DFT results

FePt2Cd (P4/mmm) was studied in DFT-PBEsol, where its average volume per atom equals 15.1 Å³ per atom.
Ba4ZrTaRu2O12 (R-3m) (+1% biaxial strain in the (0001) plane) was studied in MACE-MPA-0 (machine-learned potential), where its average volume per atom equals 15.0 Å³ per atom.
Sc4SSeTe4 (R3m) was studied in r²SCAN+rVV10, where its average volume per atom equals 27.3 Å³ per atom.
Sr2AgBi (P4/mmm) (started as P4/mmm (form 1)) was studied in DFT-r2SCAN, where its average volume per atom equals 32.6 Å³ per atom.
Within MACE-MPA-0 (machine-learned potential), PbB2Te4 (I422) is found to have an average volume per atom of 28.7 Å³ per atom.
HfTiCo2B6 (C2/m) (at 10 GPa) was studied in PET-OMAD-S (machine-learned potential), where its average volume per atom equals 8.2 Å³ per atom.
Li4Ga4Se7Te (P3m1) was studied in rev-vdW-DF2, where its average volume per atom equals 22.7 Å³ per atom.
Within r²SCAN+D3(BJ), HfSn2Te6 (C2/m) (-1.5% uniaxial strain along [001]) is found to have an average volume per atom of 32.1 Å³ per atom.
Ti5Ta (P-62m) (+1.2% uniaxial strain along [0001]) was studied in PET-OMAD-S (machine-learned potential), where its average volume per atom equals 17.0 Å³ per atom.
Within DFT-PBEsol, BaMn2PSb (I4mm) (spins alternating (110) planes) is found to have an average volume per atom of 20.7 Å³ per atom.
SnTiCl6 (Fm-3m) was studied in DFT-PBEsol, where its average volume per atom equals 33.1 Å³ per atom.
Within DFT-PBEsol, ordered Ge0.5Si0.5O2 (Fdd2) (+1.5% uniaxial strain along [001]) is found to have an average volume per atom of 15.2 Å³ per atom.
Within DFT-HSE06, ZrNbMo2Si2 (Pmn21) is found to have an average volume per atom of 15.9 Å³ per atom.
Au2Pb (Fd-3m) (-1.5% biaxial strain in the (001) plane) was studied in PET-OMat-S (machine-learned potential), where its average volume per atom equals 22.2 Å³ per atom. As measured, unstrained Au2Pb (Fd-3m) has a volume of 20.75 Å³/atom (diffraction).
Within DFT-PBEsol, ordered Mo0.125W0.875 (P4/mmm) is found to have an average volume per atom of 15.7 Å³ per atom.
Within DFT-PBEsol, Zr8Mo (I4/mmm) is found to have an average volume per atom of 21.1 Å³ per atom.
Within DFT-r2SCAN, BaSm2Se3 (P-3m1) is found to have an average volume per atom of 30.9 Å³ per atom.
Within DFT-PBEsol, CaAl2Po4 (I422) is found to have an average volume per atom of 32.7 Å³ per atom.
Within PET-OMat-S (machine-learned potential), Ba2SrLu4O9 (R32) is found to have an average volume per atom of 16.1 Å³ per atom.
Ag4TiGeS6 (Cm) (at 8 GPa) was studied in PET-OMAD-S (machine-learned potential), where its average volume per atom equals 17.4 Å³ per atom.
ZnTaNi2 (P4/mmm) was studied in HSEsol, where its average volume per atom equals 12.5 Å³ per atom.
Pb6IrO (P-31m) was studied in DFT-r2SCAN, where its average volume per atom equals 26.8 Å³ per atom.
Na2In2S3Te (C2) was studied in PET-OMat-S (machine-learned potential), where its average volume per atom equals 30.0 Å³ per atom.
AgCuBi (I4/mmm) (-1.2% uniaxial strain along [100]) was studied in DFT-PBEsol, where its average volume per atom equals 19.4 Å³ per atom.
Within DFT-PBEsol, Sc6Mn3AlGa2C3 (C2/m) (-1.6% uniaxial strain along [100]) is found to have an average volume per atom of 14.7 Å³ per atom.
Within DFT-r2SCAN, Ti8Re (I4/mmm) is found to have an average volume per atom of 16.8 Å³ per atom.
Within DFT (LDA), CoSeCl (C2/m) is found to have an average volume per atom of 17.4 Å³ per atom.
Within DFT-HSE06, Ni2InSn (Ama2) (at 4 GPa) is found to have an average volume per atom of 15.6 Å³ per atom.
ordered Ge0.875Si0.125 (Cm) (+0.75% uniaxial strain along [100]) was studied in PET-OMAD-S (machine-learned potential), where its average volume per atom equals 22.5 Å³ per atom.
Within OFR2, Ac2O3 (P-3m1) (-1% biaxial strain in the (0001) plane) is found to have an average volume per atom of 17.7 Å³ per atom. Measurements on unstrained Ac2O3 (P-3m1) find a volume of 18.16 Å³/atom (diffraction).
Within GFN1-xTB (tight binding), ordered NbSe0.75S1.25 (P3m1) (remark: doubtful: it relaxed to a cell whose proportions differ from the given one's by over 8%) is found to have an average volume per atom of 16.0 Å³ per atom.
Within DFT-r2SCAN, IrPtRh4Ni2Al8 (Imm2) (-1.5% uniaxial strain along [001]) is found to have an average volume per atom of 13.0 Å³ per atom.